DFT results

alpha-beryllium oxide, at 3 GPa by PBEsol -> bulk modulus K 228 GPa; vs experimental value: BeO (P63mc) at ambient pressure: bulk modulus = 220 GPa (room temperature or extrapolated to static limit)
ZrTi2C3 in Immm by PET-OMAD-S (machine-learned potential) -> bulk modulus K 241 GPa
ilmenite-type lithium niobate by PET-OMAD-S (machine-learned potential) -> bulk modulus K 84 GPa; vs experimental value: LiNbO3 (R3c): bulk modulus = 112 GPa
CuTi in P4/mmm, tetragonal, on the lattice of TiGa by MACE-MPA-0 (machine-learned potential) -> bulk modulus K 78 GPa
Mg3SrO4 in Pm-3m, cubic by rigid-ion Morse (force field) -> bulk modulus K 118 GPa
WTiC in P3m1, trigonal by PBEsol -> bulk modulus K 257 GPa
MoSi2-type CuHf2 by PBEsol -> bulk modulus K 131 GPa
NaCl-type calcium selenide, -1.2% biaxial strain in the (001) plane by PBEsol -> bulk modulus K 57 GPa; vs experimental value: unstrained CaSe (Fm-3m): bulk modulus = 51 GPa (equation of state)
Ti in P6/mmm, at 12 GPa by PET-OMAD-S (machine-learned potential) -> bulk modulus K 143 GPa; vs experimental value: Ti (P6/mmm) at ambient pressure: bulk modulus = 111 GPa (polycrystal, resonant ultrasound)
InScY2N4 in R-3m, rhombohedral by PBEsol -> bulk modulus K 181 GPa
AlRu2Mo in Fm-3m, cubic by PET-OMAD-S (machine-learned potential) -> bulk modulus K 252 GPa
ordered Sc0.5In0.5N in I-42d, tetragonal by PET-OMAD-S (machine-learned potential) -> bulk modulus K 136 GPa
YKTe2 in R-3m, rhombohedral by PBEsol -> bulk modulus K 30 GPa
Ta2NbC3 in I4/mmm, tetragonal by r2SCAN -> bulk modulus K 329 GPa
Ta3Sb in Pm-3n by PBEsol -> bulk modulus K 204 GPa
V2ZrC3 in I4/mmm, tetragonal by r2SCAN -> bulk modulus K 258 GPa
O3-RhNaO2 by LDA -> bulk modulus K 143 GPa
stishovite (SiO2) in P42/mnm, at 2 GPa by PBEsol -> bulk modulus K 302 GPa; vs experimental value: SiO2 (P42/mnm) at ambient pressure: bulk modulus = 308 GPa (Brillouin scattering)
alpha-molybdenum diboride in P6/mmm, hexagonal, at 15 GPa by PBEsol -> bulk modulus K 380 GPa; vs experimental value: MoB2 (P6/mmm): bulk modulus = 317 GPa (powder, synchrotron XRD in a diamond anvil cell to 32.1 GPa)
MoZrN in P3m1, trigonal by PBEsol -> bulk modulus K 224 GPa
NbAs2 (niobium diarsenide) in C2/m, monoclinic by PET-OMAD-S (machine-learned potential) -> bulk modulus K 124 GPa
PbS (lead(II) sulfide) in P63/mmc, hexagonal by PBEsol -> bulk modulus K 58 GPa; vs experimental value: PbS (Fm-3m): bulk modulus = 52.8 GPa
sphalerite-type cadmium telluride, at 1.5 GPa by PBEsol -> bulk modulus K 48 GPa; vs experimental value: CdTe (cubic, F-43m) at ambient pressure: bulk modulus = 42.4 GPa (298 K)
hcp rhenium in P63/mmc, hexagonal by PBEsol -> bulk modulus K 401 GPa; vs experimental value: bulk modulus = 363.5 GPa (single crystal, 298 K, Reuss value from single-crystal elastic constants)
B4PN3 in Cm, monoclinic by PBEsol -> bulk modulus K 285 GPa
Na in P63/mmc by PBEsol -> bulk modulus K 8 GPa; vs experimental value: Na (phase not stated): bulk modulus = 6.74 GPa (195 K, isothermal, average of several measurements)
ZrHfN2 in R-3m, on the lattice of ZrTiN2 by PET-OMAD-S (machine-learned potential) -> bulk modulus K 383 GPa
Nb2TaCN2 in P3m1, trigonal by PET-MAD-S 1.6 (machine-learned potential) -> bulk modulus K 263 GPa
NiAgRu2 in I4/mmm by PBEsol -> bulk modulus K 243 GPa
YGaN2 in P-4m2, -2% biaxial strain in the (001) plane by PBEsol -> bulk modulus K 147 GPa
Si4Ge3C in P-43m, cubic by PET-OMAD-S (machine-learned potential) -> bulk modulus K 99 GPa
In2GaP2As in I-4m2 by PET-OMAD-S (machine-learned potential) -> bulk modulus K 65 GPa